First-principles data

ScInO3 (P63/mmc), neutral Sc-site vacancy (VSc), 30-atom supercell, referenced to the pure elements | GGA-PBEsol (remark: doubtful) | formation energy: 13.88 eV
(010) FeNiB2 surface (Pmc21), 11.7 Å thick layer | r²SCAN | net magnetic moment: 0.37 μB/atom
hcp Tb (P63/mmc), (0001) surface, 5.6 Å film | GGA-PBEsol | surface energy: 0.98 J/m2
Sr4SeS3 (Pm-3m) | GGA-PBE | density: 3.798 g/cm³ | mean distance to the nearest neighbour: 3.063 Å | lattice constant a: 6.125 Å | mean distance from S to its 6 nearest neighbours: 3.063 Å | mean distance from Se to its 6 nearest neighbours: 3.063 Å
W3MoS8 (Pmm2), substitutional Br impurity at the S site (BrS) (site 2 of 4), 1 of 16 replaced | PW91 (remark: doubtful) | net spin moment of the cell: 0.000 μB | largest spin moment on one atom: 0.000 μB
rammelsbergite (NiAs2), (100) face, 11.8 Å thick layer | GGA-PBEsol | surface energy: 1.46 J/m2
Ti2CSn MAX phase (P63/mmc), Ga substituting for Sn, 1 in 8 | GGA-PBE | substitution energy: -0.32 eV
ZrNbCN (P3m1) | GGA-PBEsol | volume: 11.4 Å³/atom
(0001) Mg2Pt3O8 surface (R-3m), 9.7 Å thick layer | GGA-PBEsol | ionization energy: 7.06 eV
TaMoCN (P3m1) | GGA-PBE | density of states within about 0.4 eV of the Fermi level: 0.343 states/eV per atom
rutile GeO2 (P42/mnm) | GGA-PBEsol | volume: 9.4 Å³/atom; vs expt.: volume 9.22 Å³/atom (diffraction)
Si2N2O (Cmc21) | GGA-PBE | formation energy: -1.54 eV/atom; vs expt.: formation enthalpy -887.5 kJ/mol (sinoite, 298.15 K)
CdSe (Fm-3m) | GGA-PBE (remark: doubtful) | density of states within about 0.2 eV of the Fermi level: 0.182 states/eV per atom
(11-20) Cd2SSe surface (P3m1), 4.3 Å thick layer | DFT-LDA | electron affinity: 3.92 eV
Zr (Fm-3m), (001) surface, 11.2 Å film | r²SCAN | surface energy: 1.49 J/m2; vs expt.: Zr (α (hcp), P63/mmc): mean surface energy 1.9 J/m²
PdTeSe (P213) | r²SCAN | density of states within about 0.4 eV of the Fermi level: 0.531 states/eV per atom | energy of mixing from PdTe2 and PdSe2 in the Pa-3 structure: -5.455 meV/atom
CaMgSi (Pnma), neutral Mg-on-Si antisite defect (MgSi), 24-atom supercell, referenced to the pure elements | DFT-LDA (remark: doubtful: it includes the strain energy of another functional's geometry) | formation energy: 2.06 eV
(001) rock salt RbF surface (Fm-3m), 8.6 Å thick layer | GGA-PBEsol | calculated band gap: 4.98 eV; vs expt.: bulk RbF (Fm-3m): band gap 10.4 eV
HfTiSi4 (F222) | PET-OMat-S (machine-learned potential) | bulk modulus: 134 GPa
Ti2SnN3Br (P4/mmm) | GGA-PBEsol | density of states within about 0.2 eV of the Fermi level: 0.453 states/eV per atom | shear modulus (Hill average): 91.07 GPa | Young's modulus (Hill average): 231.4 GPa | elastic constant C11: 396.9 GPa | elastic constant C12: 71.15 GPa | elastic constant C13: 70.44 GPa
InGa5As6 (P31m) | SevenNet-l3i5 (machine-learned potential) | bulk modulus: 54 GPa
YAuSn, (10-10) slab, thickness ≈ 8 Å, Ga substituted for the outermost Sn | GGA-PBE | work function: 4.39 eV
tetragonal FeTe (P4/nmm), sheet, 4 layers | rev-vdW-DF2 | work function: 4.54 eV; vs expt.: FeTe (P4/nmm): work function 4.43 eV (film, 10 layers, (001) face, UPS)
V3ReS8, two-dimensional crystal | rev-vdW-DF2 | formation energy: -0.96 eV/atom
TiGeSi (C2/c), neutral Ge-on-Ti antisite defect (GeTi), 36-atom host supercell | r²SCAN | density of states within about 0.4 eV of the Fermi level: 0.386 states/eV per atom
(010) Sc3In2N5 surface (Immm), 4.5 Å thick layer | GGA-PBEsol | ionization energy: 4.01 eV
(100) WGeSi surface (I4mm), 8.1 Å thick layer | GGA-PBEsol | surface energy: 2.56 J/m2
(101) SnSi2 surface (I41/amd), slab thickness 4.0 Å, H-passivated | GGA-PBEsol | calculated smallest direct gap: 1.283 eV
Ta4BC (I422) | r²SCAN | volume: 13.2 Å³/atom
(110) rutile TiO2 surface (P42/mnm), 12.9 Å thick layer | GGA-PBE (remark: doubtful: it includes the strain energy of another functional's geometry) | surface energy: 0.29 J/m2; vs expt.: TiO2 (rutile, P42/mnm): mean surface energy 2.2 J/m² (calorimetry)
Ge7Si (R3m), neutral Ge-site vacancy (VGe) (site 3 of 7), 32-atom host supercell | r²SCAN | mean outward shift of the defect site's first shell of neighbours: -0.162 Å | largest shift of a host atom: 0.393 Å
rock salt ZrC, neutral O at an interstitial site (O_i), 32-atom host supercell | GGA-PBE | density of states within about 0.4 eV of the Fermi level: 0.157 states/eV per atom